LDA gives RbMnP [P4/nmm] a volume per atom of 25 Å³ per atom.
PBEsol gives hexagonal Ni<sub>3</sub>TiGe<sub>2</sub> [P6<sub>3</sub>/mmc] a volume per atom of 12 Å³ per atom.
r2SCAN predicts that hexagonal dipotassium disulfide (KS) [P-62m] has a volume per atom of 31 Å³ per atom.
HSE06 predicts that triclinic MoTaTi<sub>2</sub>C<sub>3</sub> [P-1] (+1% (010) biaxial strain) has a volume per atom of 12 Å³ per atom.
LDA gives PbO2 [Fm-3m] (at 1.5 GPa) a volume per atom of 12 Å³ per atom. In the lab, PbO2 (P42/mnm) at ambient pressure shows a volume of 13.88 Å³/atom (diffraction).
PBEsol predicts that tetragonal Zn<sub>2</sub>Rh<sub>4</sub>TiGe [P4/mmm] (-2% (001) biaxial strain) has a volume per atom of 13 Å³ per atom.
PBEsol predicts that B8AsP3Sb4 [C2] has a volume per atom of 15 Å³ per atom.
PBEsol gives rhombohedral WNb<sub>2</sub>TiC<sub>4</sub> [R3m] a volume per atom of 11 Å³ per atom.
r2SCAN-L predicts that trigonal PtCo<sub>2</sub> [P-3m1] (-1% (0001) biaxial strain) has a volume per atom of 13 Å³ per atom.
HSE12 gives TiAlMo5 [Fmm2] (at 3 GPa) a volume per atom of 15 Å³ per atom.
PET-OMat-S (machine-learned potential) predicts that Pt3Pb3STe5 [Cm] has a volume per atom of 30 Å³ per atom.
TPSS predicts that rhombohedral SnZrMg<sub>2</sub>O<sub>6</sub> [R3] has a volume per atom of 12 Å³ per atom.
r2SCAN predicts that tetragonal Bi<sub>2</sub>InZn<sub>2</sub> [I4/mmm] has a volume per atom of 27 Å³ per atom.
PBEsol gives triclinic Zr<sub>3</sub>GeP [P-1] a volume per atom of 19 Å³ per atom.
LDA gives OsF6 [P-31m] a volume per atom of 11 Å³ per atom. As measured, OsF6 (Pnma) has a volume of 14.16 Å³/atom (diffraction).
PBEsol predicts that rhombohedral Pb<sub>2</sub>MnPtO<sub>6</sub> [R-3] has a volume per atom of 12 Å³ per atom.
PBEsol predicts that BaCaHgP₂ [P1] (P1 ordered phase, 64% dissimilar pairs) has a volume per atom of 26 Å³ per atom.
PET-OMAD-S (machine-learned potential) gives tetragonal Pt<sub>3</sub>RuZr<sub>2</sub>Si<sub>4</sub> [P-4m2] a volume per atom of 16 Å³ per atom.
PET-MAD-S 1.6 (machine-learned potential) gives Zr2Ga3 [Cmcm] a volume per atom of 18 Å³ per atom. As measured, Zr2Ga3 (Fdd2) has a volume of 17.85 Å³/atom (diffraction).
EAM (force field) predicts that tetragonal Pd<sub>3</sub>Pt<sub>2</sub>Fe<sub>3</sub> [P-4m2] (+4.5% (001) biaxial strain) has a volume per atom of 13 Å³ per atom.
r2SCAN predicts that HfAgZn2 [Fm-3m] has a volume per atom of 16 Å³ per atom.
MACE-MPA-0 (machine-learned potential) predicts that trigonal CdPbS<sub>2</sub> [P3m1] has a volume per atom of 31 Å³ per atom.
MACE-MPA-0 (machine-learned potential) predicts that simple cubic antimony has a volume per atom of 30 Å³ per atom. Experimentally, it has a volume of 31.55 Å³/atom (diffraction).
PET-OMat-S (machine-learned potential) gives orthorhombic Al<sub>5</sub>Ru<sub>3</sub>Ti [Imm2] (at a pressure of 2.5 GPa) a volume per atom of 17 Å³ per atom.